Calculated properties

LDA predicts that zinc blende CdS (F4̄3m, no. 216) (biaxial ε∥ = -1%, (111) plane) has a theoretical E_gap of 0.9 eV. Experiment gives unstrained CdS (cubic, F-43m) a band gap of 2.41 eV.
GW (G₀W₀@PBE) gives vacancy-ordered double perovskite Cs₂PbCl₆ a theoretical E_gap of 3.1 eV.
PBE0 gives C (Fd-3m) (-1.6% biaxial strain in the (001) plane) a theoretical E_gap of 5.9 eV. Measurements on unstrained C (diamond, Fd-3m) find a band gap of 5.5 eV (300 K).
WC gives CsCl-type RuAl a theoretical E_gap of 0.0 eV. Experimentally, it has a band gap of 0 eV (metallic, no gap).
BLYP gives Hf2Ge (I4/mcm) (+1.2% biaxial strain in the (001) plane) a theoretical E_gap of 0.0 eV. When unstrained Hf2Ge (I4/mcm) is measured, the band gap is 0 eV (metallic, no gap).
LDA gives MgCd₂Se₃ (P3m1, no. 156) a theoretical E_gap of 0.9 eV.
PBE+SOC predicts that antifluorite Li₂Se (+1.5% biaxial strain parallel to (001), zero out-of-plane strain) has a theoretical E_gap of 3.1 eV.
r²SCAN predicts that parascandolaite (KMgF₃) has a theoretical E_gap of 8.3 eV.
HSE06@PBE gives ordered Mg₀.₅Zn₀.₅O (P3m1, no. 156) a theoretical E_gap of 3.6 eV. In the lab, Mg0.5Zn0.5O (alloy) shows a band gap of 4.5 eV (film).
GGA-PBEsol gives Zn₄SO₃ (P4̄3m, no. 215) a theoretical E_gap of 0.4 eV.
GGA-PBE predicts that Nb₂HfC (P6₃/mmc, no. 194) has a theoretical E_gap of 0.0 eV.
r²SCAN gives HfScB₄ (Pmmm, no. 47) a theoretical E_gap of 0.0 eV.
LDA gives alpha2-Ti₃Al (at 4.5 gigapascals) a theoretical E_gap of 0.0 eV. Experimentally, Ti3Al (P63/mmc) at ambient pressure has a band gap of 0 eV (metallic, no gap).
HSE06@PBE gives rock salt CaSe a theoretical E_gap of 3.1 eV. Experimentally, CaSe (Fm-3m) has a band gap of 3.85 eV (NaCl structure, 2 K, indirect, X-Gamma).
rSCAN predicts that TiAl₃ (P4/mmm, no. 123) has a theoretical E_gap of 0.0 eV. Experimentally, TiAl3 (phase not stated) has a band gap of 0 eV (metallic, no gap).
revPBE gives Ti₃Ta₃Al₂ (R32, no. 155) a theoretical E_gap of 0.0 eV.